{"formula": "Ca2Fe4B4ON", "sg": "Cmmm", "xc": "BEEF-vdW", "calculated Eg [eV]": 0.00}
{"formula": "monoclinic cesium gallium selenide CsGaSe₂", "sg": "C2/c", "xc": "PET-OMat-S+D3(BJ) (machine-learned potential)", "K0 [GPa]": 15}
{"formula": "monoclinic Al3 As2 Ga1 Sb2", "sg": "Cm", "xc": "LAK", "directionally averaged hole effective mass (harmonic mean) [m_e]": 0.202}
{"formula": "monoclinic Mg1 S1 Te3 Zn3", "sg": "Pm", "xc": "rMGGAC", "effective mass of electrons [m_e]": 0.24}
{"formula": "tetragonal Cu1 P1 S3", "sg": "P4₂/mnm", "case": "at 2 GPa", "xc": "DFT-r2SCAN", "lattice parameter a [Å]": 5.147, "length of lattice vector c [Å]": 14.94, "density [g/cm3]": 3.202, "average distance from each atom to its closest neighbor [Å]": 2.085, "shortest Cu nearest-neighbour distance [Å]": 2.258, "longest Cu–neighbour distance in the first coordination sphere [Å]": 2.258, "lab value": "Cu1 P1 S3 (P42/mnm) at ambient pressure: a = 5.256, c = 15.066 Å (X-ray diffraction)"}
{"formula": "ScInN2", "sg": "C2/m", "xc": "DFT-PBEsol", "K0 [GPa]": 195}
{"formula": "MgAu5Al", "sg": "P4/mmm", "xc": "DFT-PBEsol", "volume [Å^3/atom]": 17.4}
{"formula": "orthorhombic intermetallic La₂LuNi₂", "sg": "Cmmm", "xc": "r2SCAN+rVV10", "E_form [eV per atom]": -0.20}
{"formula": "monoclinic magnesium copper gallium sulfide MgCu₂Ga₂S₅", "sg": "Cm", "xc": "DFT-HSE06", "E_form [eV per atom]": -0.88}
{"formula": "tetragonal rubidium cesium zinc oxide RbCsZnO₂", "sg": "I4mm", "xc": "DFT-PBEsol", "c33 [GPa]": 60.06, "c44 [GPa]": 7.52, "ν_VRH": 0.334, "speed of sound (longitudinal, polycrystalline) [km s⁻¹]": 3.050, "polycrystalline shear wave velocity [km s⁻¹]": 1.521, "ΘD (elastic) [K]": 175.2}
{"formula": "rhombohedral Au1 Br1 Ca2 O2", "sg": "R3̄m", "case": "-1.5% biaxial strain in the (0001) plane", "xc": "DD-RSH-CAM", "calculated Eg [eV]": 4.96}
{"formula": "tetragonal F2 Ge1 Sr2 Te2", "sg": "P4̄m2", "xc": "DFT-HSE06", "E_form [eV per atom]": -2.22}
{"formula": "orthorhombic As3 In4 N1", "sg": "Amm2", "case": "-0.75% biaxial strain in the (001) plane", "xc": "MACE-MPA-0 (machine-learned potential)", "lowest zone-center optical phonon frequency (negative if imaginary) [1/cm]": 42.58}
{"formula": "orthorhombic cadmium tin oxide CdSn₃O₄", "sg": "Amm2", "case": "-1% biaxial strain in the (001) plane", "xc": "r2SCAN+D3(BJ)", "longest Cd–neighbour distance in the first coordination sphere [Å]": 2.264, "out-of-plane strain normal to (001) [%]": 0.443}
{"formula": "tetragonal zinc indium tin arsenide ZnIn₂SnAs₄", "sg": "I4̄2m", "case": "on the lattice of ZnIn2SnP4", "xc": "HISS+SOC", "calculated lowest direct bandgap [eV]": 1.270}
{"formula": "CaAg3Ga2", "sg": "Cmmm", "xc": "DFT-HSE06", "density of states within about 0.2 eV of the Fermi energy [states/eV per atom]": 0.269}
{"formula": "orthorhombic Cd3 Mg1 S2 Te2", "sg": "Amm2", "xc": "DFT-r2SCAN", "effective mass of electrons [m_e]": 0.15}
{"formula": "tetragonal O2 Si1", "sg": "I4̄2d", "xc": "DFT-r2SCAN", "volume [Å^3/atom]": 14.9, "lab value": "O2 Si1 (P3221): volume = 12.54 Å³/atom (diffraction)"}
{"formula": "rhombohedral yttrium lutetium aluminum oxide YLuAl₂O₆", "sg": "R3̄", "case": "on the lattice of YScAl2O6", "xc": "DFT-r2SCAN", "total (electronic + ionic) dielectric constant": 17.2}
{"formula": "orthorhombic intermetallic MgPt₂Ni", "sg": "Cmmm", "xc": "DFT-HSE06", "lowest zone-center optical phonon frequency (negative if imaginary) [1/cm]": 63.10}
{"formula": "Mg3ZnO4", "sg": "Pm-3m", "case": "+2% biaxial strain in the (001) plane, other dimensions held", "xc": "DFT-r2SCAN", "ΔE vs. the undeformed cell [meV/atom]": 8.644, "⟨σ∥⟩ (tension positive) [GPa]": 7.263}
{"formula": "La2Ru3Pt", "sg": "R-3m", "case": "on the lattice of La2Ru3Co", "xc": "DFT-PBEsol", "calculated Eg [eV]": 0.00}
{"formula": "tetragonal YNbO₄", "sg": "I4₁/a", "case": "-1.5% uniaxial strain along [001]", "xc": "DFT-r2SCAN", "ΔE vs. the undeformed cell [meV/atom]": 1.746, "uniaxial stress (tension positive) [GPa]": -3.043}
{"formula": "Co2Ge2Si", "sg": "P-3m1", "xc": "DFT-PBEsol", "c33 [GPa]": 247.9, "c44 [GPa]": 68.99, "ħω_p (directional average) [eV]": 3.410, "ωp (basal plane) [eV]": 3.458, "Drude plasma frequency for light polarized along c [eV]": 3.312, "orientation-averaged ρλ product [10⁻¹⁶ Ω m²]": 16.75}